Simulation summary

Task: estimate the DFT (PBE) result for trigonal PbHg$_{3}$Zn$_{2}$S$_{6}$ (space group P3m1, no. 156).
Answer: calculated band gap E$_{g}$ 0.3 eV

Q: What does HSE06 hybrid DFT give for hexagonal AlBN$_{2}$ (space group P-6m2, no. 187)?
A: The calculated band gap E$_{g}$ is 3.5 eV.

Task: estimate the rev-vdW-DF2 result for hexagonal FeTaTe$_{4}$ (space group P-6m2, no. 187).
Answer: calculated band gap E$_{g}$ 0.0 eV

Q: What does DFT (PBE) give for ahrensite (ferrous orthosilicate) (same cell size and shape as Co$_{2}$SiO$_{4}$)?
A: The calculated band gap E$_{g}$ is 0.0 eV.

Q: What does DFT-LDA give for hexagonal BN (boron nitride) (space group P-6m2, no. 187)?
A: The calculated band gap E$_{g}$ is 4.2 eV.
Measurements on it find an optical gap of 6.04 eV (deep-UV cryogenic micro-photoluminescence of the exciton).

Q: What does rev-vdW-DF2 give for trigonal ZnSiAs$_{2}$ (zinc silicon arsenide) (space group P3m1, no. 156)?
A: The calculated band gap E$_{g}$ is 0.0 eV.
Experiment gives ZnSiAs2 (I-42d) a band gap of 1.7 eV.

Task: estimate the r2SCAN meta-GGA result for CuPt-ordered InGaAs2 (space group R3m) (+2.4% biaxial strain in the (0001) plane).
Answer: calculated band gap E$_{g}$ 0.2 eV
Experiment gives Ga0.5In0.5As (alloy, F-43m) a band gap of 0.72 eV (polycrystal, 300 K, direct, n = 5e16 to 2.5e18 cm-3, photoconductivity).

Task: estimate the DFT (PBEsol) result for monoclinic YLuSi$_{2}$O$_{7}$ (space group C2/m, no. 12) ((100) plane strained biaxially by -0.5%).
Answer: calculated band gap E$_{g}$ 4.7 eV

Q: What does r²SCAN+rVV10 give for a sheet of MoTeSe?
A: The calculated band gap E$_{g}$ is 1.3 eV.

Task: estimate the DFT (PBE) result for TiV3O8 (space group Immm).
Answer: calculated band gap E$_{g}$ 0.0 eV

Q: What does DFT (PBE) give for hexagonal La$_{2}$O$_{3}$ (lanthana) (space group P6/mmm, no. 191)?
A: The calculated band gap E$_{g}$ is 1.6 eV.
In the lab, La2O3 (P-3m1) shows a band gap of 6.0 eV.

Task: estimate the PBE0@PBE result for BaPbZr2O6 (space group Amm2).
Answer: calculated band gap E$_{g}$ 5.8 eV